Computed values

When PtHfS4 (P2/m) is calculated with PBE, the calculated Eg (direct) is 0.907 eV.
We ran LDA on SnMgPb3S5 (I4mm) (+1% isotropic strain within the (100) plane) (remark: doubtful: the gap is so narrow that the bands may be crossed or inverted) and found that its calculated Eg (direct) is 0.195 eV.
When Al2GaP3 (I-4m2) (+1% isotropic strain within the (100) plane) is calculated with GW (G0W0@PBEsol), the calculated Eg (direct) is 2.546 eV.
We ran PBE+D3(BJ) on ZrTiS4 (P3m1) (+0.75% strain applied along the [11-20] axis) and found that its calculated Eg (direct) is 0.369 eV.
We ran PBEsol on Ga2AlN3 (P3m1) (-1% biaxial strain in the (11-20) plane) and found that its calculated Eg (direct) is 2.478 eV. Measurements on Ga2AlN3 (alloy, P63mc) find a band gap of 4.09 eV (film, photoluminescence peak).
We ran HSE06@PBE on SiO2 (P6322) (biaxially strained by +1.5% in the (11-20) plane, cell otherwise fixed) and found that its calculated Eg (direct) is 7.215 eV. Measurements on unstrained SiO2 (P42/mnm) find an optical gap of 8.75 eV (single crystal, 290 K, optical absorption threshold).
We ran HSE06@PBE on willemite-II Si3N4 (under 1.5 GPa pressure) and found that its calculated Eg (direct) is 5.695 eV. When Si3N4 (cubic spinel, Fd-3m) at ambient pressure is measured, the band gap is 4.8 eV (powder, soft X-ray absorption and emission spectroscopy).
We ran HSE06@PBE on a 2D form of As2S3 (uniaxial ΔL/L0 = -1% along the in-plane direction orthogonal to a shortest lattice vector) and found that its calculated Eg (direct) is 3.175 eV.
When Ga4P2AsSb (P-42m) is calculated with PBEsol, the calculated Eg (direct) is 0.229 eV.
We ran GW (G0W0@PBE) on Y2GaInN4 (P-42m) and found that its calculated Eg (direct) is 1.104 eV.
When Sn6Te5Se (Amm2) is calculated with PBE (remark: doubtful: the gap is so narrow that the bands may be crossed or inverted), the calculated Eg (direct) is 0.380 eV.
We ran PBE on In2Sc2LaN5 (R3m) and found that its calculated Eg (direct) is 1.290 eV.
We ran HSE06@PBE on Sn2Zn3MgSi2N8 (C2) (+2.4% strain applied along the [100] axis) and found that its calculated Eg (direct) is 2.654 eV.
When SrPbZr2O6 (I-42m) (-1.5% biaxial strain in the (001) plane) is calculated with HSE03, the calculated Eg (direct) is 4.353 eV.
We ran r2SCANh on Al4PAs3 (Pmm2) (-2.4% isotropic strain within the (001) plane) and found that its calculated Eg (direct) is 2.289 eV.
When Mg2CdZnS4 (Pm) (+1.5% biaxial strain in the (010) plane) is calculated with HSE06@PBE, the calculated Eg (direct) is 3.006 eV.
When SnCdCu2O4 (C2/m) (-2% isotropic strain within the (001) plane) is calculated with PBEsol, the calculated Eg (direct) is 0.597 eV.
We ran LDA on Ti3HfO8 (P2/m) and found that its calculated Eg (direct) is 1.978 eV.
When Ca4Te3Se (Pm-3m) is calculated with GW (G0W0@PBE), the calculated Eg (direct) is 2.832 eV.
We ran HSE06 on HgSO4 (F-43m) and found that its calculated Eg (direct) is 3.897 eV.
When Ga2In3P5 (I-4m2) (-2.4% strain applied along the [100] axis) is calculated with PBE, the calculated Eg (direct) is 0.637 eV.
We ran HSE06 on Ge2Si3 (Cm) (under 1 GPa pressure) and found that its calculated Eg (direct) is 1.502 eV.
When YCs3Br6 (Fm-3m) (under 6 GPa pressure) is calculated with rSCAN, the calculated Eg (direct) is 4.880 eV.
When Al2GaInN4 (Pm) (-1.2% isotropic strain within the (010) plane) is calculated with HSE06@PBE, the calculated Eg (direct) is 3.049 eV.